Computed values

Experimentally, Ba3GeS5 (Pnma) has a band gap of 3.0 eV (orthorhombic, single crystal). We ran HSEsol on Ba3GeS5 (Pnma, orthorhombic) and found that its computed least direct gap is 3.27 eV. We ran PBE0 on NdGaO3 (Pnma, orthorhombic) (remark: without LO-TO splitting) and found that its top optical phonon is 700 cm⁻¹. We ran DFT (PBEsol) on A15 V3Sn and found that its spin moment of V is 0.00 μB. We ran DFT (PBEsol) on GdAlO3 perovskite (Pnma, orthorhombic) (remark: in its own antiferromagnetic order) and found that its net moment is 0.00 μB per atom. When Mg4Ta2O9 (P-3c1) is measured, the highest zone-centre phonon is 823 cm⁻¹ (powder, 84 K, Raman scattering). We ran DFT (PBE) on corundum-type Mg4Ta2O9 (remark: without LO-TO splitting) and found that its top optical phonon is 786 cm⁻¹. When CoSb2O6 (P42/mnm) is measured, the ordered moment is 3.3 μB (powder, for Co, neutron diffraction). When CoSb2O6 (P4_2/mnm, tetragonal) is calculated with optB88-vdW, the spin moment of Co is 2.48 μB. In the lab, NdPt2 (Fd-3m) shows a volume of 18.98 Å³/atom (diffraction). When NdPt2 (Fd-3m, cubic) is calculated with PBE0, the volume is 19.3 Å³ per atom. When Na2WO4 (Fd-3m, cubic) is calculated with PBE+D3, the electronic permittivity is 2.84. In experiments on HgCr2S4 (Fd-3m), the optical gap is 1.4 eV (spinel, 298 K). When spinel HgCr2S4 is calculated with PBE0, the computed band gap is 1.67 eV. Experiment gives MnIrSn (F-43m) a = 6.182 Å (diffraction). We ran DFT (PBE) on MnIrSn (F-43m, cubic) and found that its lattice constant a is 6.145 Å. We ran rVV10 on PbAlO(BO3) (Pnma) and found that its elastic constant C33 is 156 GPa, its elastic constant C44 is 83.9 GPa and its elastic constant C66 is 51.6 GPa. We ran PBE0 on CuF (F-43m, cubic) and found that its volume is 14.4 Å³ per atom. We ran DFT (PBEsol) on rock salt UO and found that its energy of formation is -2.25 eV per atom. Experimentally, Ni2MnGa (Fm-3m) has a formation enthalpy of -119 kJ/mol, or -0.309 eV per atom (give or take 0.04, by high-temperature direct reaction calorimetry). We ran B3LYP on austenitic Ni2MnGa and found that its energy of formation is -0.39 eV per atom. In the lab, PbBiO2Cl (Cmcm) shows an optical gap of 2.45 eV (at an unstated temperature, by diffuse reflectance, on a powder). We ran G0W0 and the Wannier-Mott model, for the lowest exciton, which may be dark or indirect on perite (PbBiO2Cl) (single point on the r2SCAN geometry) (remark: with the binding by the Wannier–Mott model) and found that its computed optical gap is 3.34 eV. In experiments on BaH2 (Pnma), the formation enthalpy is -40.9 kcal/mol (298 K). When cotunnite-type BaH2 is calculated with r²SCAN0, the energy of formation is -0.69 eV per atom.